Computed values

r2SCAN+D3(BJ) run on LaSc2F3At6 in Cm, #8 (remark: without LO-TO splitting) finished: highest Γ-point phonon frequency = 291 1/cm
PET-OMat-S (machine-learned potential) run on KCl in P63/mmc (remark: without LO-TO splitting) finished: highest Γ-point phonon frequency = 142 1/cm; vs experiment: KCl (Fm-3m): highest zone-centre phonon = 145.4 cm⁻¹
PBEsol run on BaZnO2 in P3121, #152, uniaxial strain ∥ [0001]: -1.2% (remark: without LO-TO splitting) finished: highest Γ-point phonon frequency = 617 1/cm
PET-OMAD-S (machine-learned potential) run on Sn2Si3 in Imm2, #44, P = 3 GPa (remark: without LO-TO splitting) finished: highest Γ-point phonon frequency = 468 1/cm
PBEsol run on MnCo2Pb3 in Cmmm, on the lattice of MnCo2Sn3 (remark: without LO-TO splitting) finished: highest Γ-point phonon frequency = 271 1/cm
PBEsol run on BaBi2O6 in P-31m (remark: without LO-TO splitting) finished: highest Γ-point phonon frequency = 554 1/cm
PBEsol run on YScO3 in P21/m, #11 (remark: without LO-TO splitting) finished: highest Γ-point phonon frequency = 617 1/cm
r2SCAN run on MgPt2Si2 in C2/m (remark: without LO-TO splitting) finished: highest Γ-point phonon frequency = 428 1/cm
r2SCAN run on TaP in I41md, #109, uniaxial strain ∥ [001]: -1.2% (remark: without LO-TO splitting) finished: highest Γ-point phonon frequency = 415 1/cm; vs experiment: unstrained TaP (non-centrosymmetric body-centred tetragonal (NbAs type), I41md): highest zone-centre phonon = 410.9 cm⁻¹ (single crystal, 300 K, polarized micro-Raman)
HSE06 run on HfPb2 in P4/nmm, #129 (remark: without LO-TO splitting) finished: highest Γ-point phonon frequency = 129 1/cm
HSE06 run on MgYAlGe2 in P3m1, #156 (remark: without LO-TO splitting) finished: highest Γ-point phonon frequency = 303 1/cm
PBEsol run on SrBi2HfO6 in R3, #146 (remark: without LO-TO splitting) finished: highest Γ-point phonon frequency = 614 1/cm
PBEsol run on Mg3Cu2Pb in P4/mmm, #123 (remark: without LO-TO splitting) finished: highest Γ-point phonon frequency = 276 1/cm
PBEsol run on Li3ScBi2 in P-3m1 (remark: without LO-TO splitting) finished: highest Γ-point phonon frequency = 390 1/cm
PBE0 run on wurtzite GaN in P63mc, +2% biaxial strain in the (10-10) plane (remark: without LO-TO splitting) finished: highest Γ-point phonon frequency = 680 1/cm; vs experiment: unstrained GaN (P63mc): highest zone-centre phonon = 692 cm⁻¹ (300 K, inelastic x-ray scattering)
PET-MAD-S 1.6 (machine-learned potential) run on SrScS2Cl in C2/m, #12 (remark: without LO-TO splitting) finished: highest Γ-point phonon frequency = 341 1/cm
PBEsol run on B19 MoIr in Pmma, -3% uniaxial strain along [001] (remark: without LO-TO splitting) finished: highest Γ-point phonon frequency = 249 1/cm
PBEsol run on Sc2ZrPdPt2 in C2/c, #15, (001) biaxial strain, ε = -1% (remark: without LO-TO splitting) finished: highest Γ-point phonon frequency = 241 1/cm
PBEsol run on LaIrAs in I41md, +2% biaxial strain in the (100) plane (remark: without LO-TO splitting) finished: highest Γ-point phonon frequency = 243 1/cm
PET-OMat-S (machine-learned potential) run on Sc4TiVPt6 in C2/m (remark: without LO-TO splitting) finished: highest Γ-point phonon frequency = 278 1/cm
PBEsol run on MnPd7 in Fm-3m, #225 (remark: not the ground state; without LO-TO splitting) finished: highest Γ-point phonon frequency = 242 1/cm
HSE06 run on MnRh2Al3 in P4/mmm (remark: without LO-TO splitting) finished: highest Γ-point phonon frequency = 395 1/cm
SOGGA11 run on MgScCuSn in F-43m, #216 (remark: without LO-TO splitting) finished: highest Γ-point phonon frequency = 199 1/cm
HSE06 run on rock-salt ScN in Fm-3m, -3% biaxial strain in the (110) plane (remark: without LO-TO splitting) finished: highest Γ-point phonon frequency = 405 1/cm; vs experiment: ScN (Fm-3m): highest zone-centre phonon = 340.7 cm⁻¹ (film, spectroscopic ellipsometry)
rVV10 run on Mo3SSe2Te3 in P3m1, #156 (remark: without LO-TO splitting) finished: highest Γ-point phonon frequency = 334 1/cm
HSE06 run on Ca2Ag2Al in Immm, #71 (remark: without LO-TO splitting) finished: highest Γ-point phonon frequency = 247 1/cm
r2SCAN run on Hg4S2SeTe in Cm, #8 (remark: without LO-TO splitting) finished: highest Γ-point phonon frequency = 317 1/cm
PBEsol run on Ta2Sn in P63/mmc (remark: without LO-TO splitting) finished: highest Γ-point phonon frequency = 221 1/cm
SevenNet-0 (machine-learned potential) run on HfSc3Ir2 in Fmm2, #42 (remark: without LO-TO splitting) finished: highest Γ-point phonon frequency = 164 1/cm
HSE06 run on CsInH4 in F-43m, #216 (remark: without LO-TO splitting) finished: highest Γ-point phonon frequency = 1689 1/cm
r2SCAN run on CuCd2GaS4 in I-4, #82 (remark: without LO-TO splitting) finished: highest Γ-point phonon frequency = 344 1/cm
r2SCAN run on La4Pd3O8 in I4/mmm (remark: without LO-TO splitting) finished: highest Γ-point phonon frequency = 592 1/cm